Calculated properties

- YScNi [Fmmm]: DFT (PBE) volume 21.5 Å³ per atom
- 1:1:1 Cl/H/SiH$_3$-terminated Si(111) surface (ε = +2.7%): VASP (HSE06) ionisation potential 5.30 eV, electron affinity 4.32 eV
- Au$_2$Al(331) surface [Fm$\bar{3}$m]: r2SCAN+rVV10 surface energy 1.12 J/m²
- LaCoSn$_2$(001) surface [Cmcm], spin-restricted: r2SCAN+rVV10 work function 4.11 eV
- MgZnSeTe/Ga$_3$InPAs$_3$ (cation first, ε = +2.25% in Ga$_3$InPAs$_3$): DFT (PBEsol) size of the barrier's strain 2.96 %
- CdI2-type MgI$_2$(10$\bar{1}$3) surface [P$\bar{3}$m1]: r2SCAN+rVV10 surface energy 0.21 J/m²
- ZnS [Pnma]: r2SCAN meta-GGA density 3.81 g/cm³, energy above competing phases 117 meV/atom, cohesive energy 3.08 eV/atom; vs lab value: ZnS (phase not stated): density = 4.11 g/cm³, cohesive energy = 615.51 kJ/mol (atomisation enthalpy at 298 K)
- RbCu5S3 [Pmma], element: Cu, temperature: 600, vacancies: 0: PET-MAD, by classical dynamics (remark: an upper limit) log10 of Cu's ionic conductivity (or its upper limit) at 600 K in the perfect crystal, in dynamics under a universal potential -3.06 S/cm
- CsScCl$_2$F$_2$ [P4/mmm]: DD-r2SCANH with spin-orbit coupling theoretical band gap 8.44 eV
- H|Si5|H at +3% strain with 24×10¹² holes per cm²: r2SCAN meta-GGA Stark shift of the gap -59 meV, gate voltage -2.44 V, capacitance-equivalent thickness 1.76 nm
- CaCu$_4$Al [Cmmm]: r2SCAN meta-GGA volume 15.3 Å³ per atom
- CuInSe2, doped with 10^20.7 cm⁻³ Zn, grown at 550 °C with anion share 1 and copper share 1: VASP (PBEsol) (remark: a lower limit) log10 of the solubility per cm³ 21.50
- LiBiO$_2$ [C2/c]: r2SCAN+D4 volume 14.3 Å³ per atom; vs lab value: LiBiO2 (Ibam): volume = 14.51 Å³/atom (diffraction)
- S-phase MgCuAl$_2$: DFT (PBEsol) density 3.64 g/cm³, states at Fermi level 0.27 per eV per atom
- Pt$_3$In/Re/Ir(111) (ε = +1.2%, T = 150 °C): RPBE harmonic vibrations M-CO stretch of atop CO 429 cm⁻¹, C-O stretch of atop CO 2039 cm⁻¹
- CsInHf$_2$O$_6$(001) surface [P$\bar{1}$], another termination: r2SCAN+rVV10 (remark: may be polar) surface energy 1.30 J/m²
- AgCuI$_2$ [P$\bar{4}$m2]: HSE06 hybrid DFT theoretical band gap 2.40 eV
- CdP$_2$O$_6$ [I$\bar{4}$]: r2SCAN meta-GGA density 3.41 g/cm³, energy above competing phases 78 meV/atom, cohesive energy 4.86 eV/atom; vs lab value: CdP2O6 (orthorhombic, P212121): density = 3.88 g/cm³ (X-ray diffraction)
- Ta$_2$SeS$_2$ [R3m]: r2SCAN+rVV10 formation energy -1.16 eV per atom
- 20 nm P-doped Si (4×10²⁰ cm⁻³) on In-doped Si (1×10¹⁸ cm⁻³) after annealing at 1200 °C for 0.06 s: our DFT code (PBEsol) drive-in 17.6 nm, sheet resistance 200 Ω/sq, slope at the junction 1.93 nm/decade, active dopant at the surface 32.5 10¹⁹ cm⁻³
- TlSrLuO$_4$ [Pnma]: HSE06 hybrid DFT theoretical band gap 3.00 eV
- HfPtAl [P$\bar{6}$2m]: r2SCAN meta-GGA volume 17.4 Å³ per atom
- BeAu$_2$I$_4$ [I4$_1$/a]: HSE06 hybrid DFT theoretical band gap 2.78 eV
- PdPtSi(112) surface [Pnma]: r2SCAN meta-GGA surface energy 1.53 J/m²
- TlPb2Cl7 [C2/m], (310) surface: r2SCAN+rVV10 surface energy 0.27 J/m²
- Sc2Hf9N12 [R-3m], (0001) surface: r2SCAN meta-GGA surface energy 0.20 J/m²
- TlAlO2 [R32], (10-11) surface: r2SCAN meta-GGA ionisation energy by the slab's functional 5.15 eV, electron affinity by the slab's functional 2.17 eV
- Ba$_2$Pd$_2$Cd(112) surface [Immm]: r2SCAN meta-GGA surface energy 0.50 J/m²
- HfV$_2$Ga$_4$ [I4/mmm]: r2SCAN meta-GGA volume 15.1 Å³ per atom
- type-B NiSi$_2$/Si interface with 1/3 ML Al in plane 0 and a doping concentration of 3 × 10²⁰ cm⁻³: PBEsol interface lineup with HSE06 bulk band edges including spin-orbit coupling electron barrier 0.592 eV
- CsOs$_2$P$_2$ [I4/mmm]: DFT (PBE) formation energy -0.38 eV per atom
- 30 µm of 3C-BN, doped to 2e15 cm⁻³: DFT (PBEsol) energy above the binaries 0.0 meV per atom